Simulation summary

Mg2AsI6Br (P-1, triclinic) / HSE06 hybrid DFT / ΔHf -0.9 eV/atom
Ba6SrYb2Al6O18 (Pnnm, orthorhombic) / r2SCAN meta-GGA / ΔHf -3.2 eV/atom
CaZn2Ti2Ta2O12 (R-3, rhombohedral) / HSE06 hybrid DFT / ΔHf -2.8 eV/atom
GaVO2(OH)2 (C2/m, monoclinic) / r2SCAN+rVV10 / ΔHf -1.9 eV/atom
CaLa2CeN4 (calcium lanthanum cerium nitride) (C2/m, monoclinic) / r2SCAN meta-GGA / ΔHf -1.5 eV/atom
intermetallic Y2Fe3Co (R-3m, rhombohedral) / r2SCAN meta-GGA / ΔHf 0.0 eV/atom
intermetallic Cu2MnIn (Fm-3m, cubic) / r2SCAN meta-GGA / ΔHf -0.1 eV/atom
Rb2In2TeS3 (C2/c) / r2SCAN+rVV10 / ΔHf -1.1 eV/atom
OsBeGe (osmium beryllium germanide) (I4mm, tetragonal) / r2SCAN meta-GGA / ΔHf -0.2 eV/atom
YRu3B2 (yttrium ruthenium boride) (P6/mmm, hexagonal) / r2SCAN+rVV10 / ΔHf -0.5 eV/atom
Cd2SnSiAs4 (I-4) / r2SCAN+rVV10 / ΔHf -0.2 eV/atom
trititanium pentoxide (C2/m, monoclinic) / r2SCAN meta-GGA / ΔHf -3.2 eV/atom; vs expt.: formation enthalpy = -2459.4 kJ/mol (298 K)
SrTa2Si4O14 (Pc, monoclinic) / HSEsol / ΔHf -3.1 eV/atom
intermetallic Cs2Ag3 (Immm, orthorhombic) / GGA-PBEsol / ΔHf 0.1 eV/atom
Y4Ni3ZrO14 (yttrium nickel zirconium oxide) (R-3m, rhombohedral) / r2SCAN+U / ΔHf -2.6 eV/atom
LaYAl2O6 (lanthanum yttrium aluminum oxide) (Pmn21, orthorhombic) / HSE06 hybrid DFT / ΔHf -3.4 eV/atom
calcium nickel nitride (P42/mmc, tetragonal) / r2SCAN meta-GGA / ΔHf -0.8 eV/atom
BaTiO(BO3)F (P1) / r2SCAN meta-GGA / ΔHf -3.2 eV/atom
Mg2Si2As3P (C2, monoclinic) / r2SCAN meta-GGA / ΔHf -0.4 eV/atom
AgCd3 (Pmmn) / r2SCAN meta-GGA / ΔHf -0.1 eV/atom; vs expt.: AgCd3 (P63/mmc): formation enthalpy = -20.6 kJ/mol, or -0.0533 eV/atom (298 K)
Na4SnGeBr2Cl6 (Pm) / r2SCAN+rVV10 / ΔHf -1.6 eV/atom
AgAs2 (silver arsenide) (P21/c, monoclinic) / HSE06 hybrid DFT / ΔHf 0.0 eV/atom
Na5Ca4(AsO4)4F (I-4) / r2SCAN meta-GGA / ΔHf -2.3 eV/atom
inverse spinel nickel aluminate (Imma, orthorhombic) / r2SCAN+U+rVV10 / ΔHf -2.8 eV/atom; vs expt.: NiAl2O4 (Fd-3m): formation enthalpy = -1921 kJ/mol, or -2.844 eV/atom (298 K, Kubaschewski's thermochemical tables)
Cr2MoO6 (P42/mnm) / r2SCAN+U / ΔHf -2.2 eV/atom
AgIn2AlTe4 (P3m1) / r2SCAN meta-GGA / ΔHf -0.4 eV/atom
CdSeS (P213) / r2SCAN+rVV10 / ΔHf -0.5 eV/atom
gamma-GaSe (R3m) / r2SCAN+rVV10 / ΔHf -0.7 eV/atom; vs expt.: GaSe (phase not stated): formation enthalpy = -145 kJ/mol (single crystal, 298.15 K, combustion and synthesis calorimetry)
InAlTe2ICl (P3m1, trigonal) / r2SCAN+rVV10 / ΔHf -0.8 eV/atom
intermetallic Ti2Nb2V3Zn5 (P-6m2, hexagonal) / r2SCAN meta-GGA / ΔHf -0.2 eV/atom
Ti5Si2C3 (R-3m) / GGA-PBEsol / ΔHf -0.9 eV/atom
lutetium pyrosilicate (P-31m, trigonal) / r2SCAN0 / ΔHf -3.4 eV/atom